Rb2Li2SiO4 (P-1) by DFT-r2SCAN => phonon cut-off frequency ν_max 996 cm-1, frequency of the uppermost LO branch as q → 0 996 cm-1, arithmetic mean of the phonon frequencies 377 cm-1, θD (from mean phonon frequency) 724 K, widest phononic band gap 159 cm-1, zero-point energy 70.2 meV per atom
Fe2GeS4 (No. 62) by DFT-r2SCAN => root-mean-square displacement of Fe along one axis at 298 K 0.104 angstrom, root-mean-square displacement of Ge along one axis at 298 K 0.086 angstrom, root-mean-square displacement of S along one axis at 298 K 0.092 angstrom
TeSe2 (No. 4) by r2SCAN+rVV10 and r2SCAN => dominant Raman mode frequency 221 cm-1, strongest Raman peak area as % of total spectral area 16, Raman efficiency (strongest line) 26000 ×10⁻⁹ per cm per sr, differential Raman cross section per unit volume summed over all lines 160000 ×10⁻⁹ per cm per sr, mean ε∞ 11.41
rock-salt YP (No. 225) by DFT-r2SCAN => average volume per atom 23 Å³/atom [lab value: volume = 22.57 Å³/atom (diffraction)]
Mg2Ti3O8 (P63mc), electrons by r2SCAN+SOC => S (300 K, doping 1e+18 cm⁻³) -746 μV K⁻¹, S (300 K, doping 1e+19 cm⁻³) -548 μV K⁻¹, S (300 K, doping 1e+20 cm⁻³) -350 μV K⁻¹, S (300 K, doping 1e+21 cm⁻³) -156 μV K⁻¹
CrP2O8 (C2/c) by r2SCAN+U and HSE06 => largest ωLO among the polar modes 1269 cm-1
Sc3VO7 (C2221) by DFT-r2SCAN => nearest-neighbour V–O distance 1.73 angstrom, nearest-neighbour Sc–O distance 2.04 angstrom
TlSbF4 (No. 14) by DFT-r2SCAN => largest ωLO among the polar modes 556 cm-1
Se2S (No. 5), evaluated at temperature T = 600 K by r2SCAN+rVV10 => third- to second-order force ratio F3/F2 in percent at classical thermal displacements 27, percentage of the inverse lifetime of heat-carrying phonons due to four-phonon collisions 20, off-diagonal contribution to lattice thermal conductivity in percent 11
Sr2ZnSbN (P21/m), at 300 K by r2SCAN+rVV10 => third- to second-order force ratio F3/F2 in percent at classical thermal displacements 19, percentage of the inverse lifetime of heat-carrying phonons due to four-phonon collisions 8, off-diagonal contribution to lattice thermal conductivity in percent 4
NpOI (No. 129) by r2SCAN+rVV10 => formation enthalpy -2.7 eV atom⁻¹
InNaK2As2 (No. 72) by r2SCAN+rVV10 => formation enthalpy -0.7 eV atom⁻¹
Ga2Co3Ge (No. 65) by DFT-r2SCAN => root-mean-square displacement of Co along one axis at 298 K 0.078 angstrom, root-mean-square displacement of Ga along one axis at 298 K 0.069 angstrom, root-mean-square displacement of Ge along one axis at 298 K 0.068 angstrom
InAgSe2 (No. 160), conduction-band electrons by r2SCAN+SOC (remark: The undoped crystal's own electrons and holes change the coefficient by 10 μV/K or more up to 10²⁰ per cm³ at 300 K, up to 10²⁰ at 600 K and up to 10²⁰ at 900 K, and the second set's often at heavier doping and lower temperature too. Those values hang on the overlap, and on giving electrons and holes the same relaxation time. r2SCAN can close a real gap. HSE06 gives these bands no gap) => S (300 K, doping 1e+18 cm⁻³) -32 μV K⁻¹, S (300 K, doping 1e+19 cm⁻³) -32 μV K⁻¹, S (300 K, doping 1e+20 cm⁻³) -38 μV K⁻¹, S (300 K, doping 1e+21 cm⁻³) -14 μV K⁻¹
A-site-ordered spinel Cr4GaCuS8, evaluated at temperature T = 300 K by DFT-r2SCAN => third- to second-order force ratio F3/F2 in percent at classical thermal displacements 16, percentage of the inverse lifetime of heat-carrying phonons due to four-phonon collisions 6, off-diagonal contribution to lattice thermal conductivity in percent 1
Co2FeGe2 (No. 51) by DFT-PBEsol => λep (minority spin) 0.50, transport e-ph coupling strength of minority-spin electrons 0.46